Computed values

tetragonal CdZnSi2Sb4 (space group I-4, tetragonal) was studied in r2SCAN, where its volume equals 28.9 Å³/atom.

tetragonal Na4Zn (space group I4/mmm, tetragonal) was studied in HSE06, where its volume equals 32.0 Å³/atom.

Within vdW-DF-cx, orthorhombic PtPd2Zn (space group Pmmm, orthorhombic) is found to have a volume of 14.4 Å³/atom.

tetragonal TiZnGa2 (space group P4/mmm, tetragonal) was studied in HSE06, where its volume equals 15.0 Å³/atom.

Within r2SCAN, rhombohedral SrAg6F8 (space group R-3, rhombohedral) (remark: doubtful: it relaxed to a cell whose proportions differ from the given one's by over 8%) is found to have a volume of 15.6 Å³/atom.

Experiment gives unstrained CV2 (Pbcn) a volume of 10.99 Å³/atom (diffraction). trigonal CV2 (space group P-3m1, trigonal) (uniaxial [11-20] strain of +1.2%) was studied in rVV10, where its volume equals 11.0 Å³/atom.

Within r2SCAN+D3(BJ), trigonal VSnS2Se2 (space group P-3m1, trigonal) is found to have a volume of 21.8 Å³/atom.

Experimentally, BaSe2 (C2/c) has a volume of 33.10 Å³/atom (diffraction). Within AM05, BaSe2 (space group C2/c) is found to have a volume of 32.5 Å³/atom.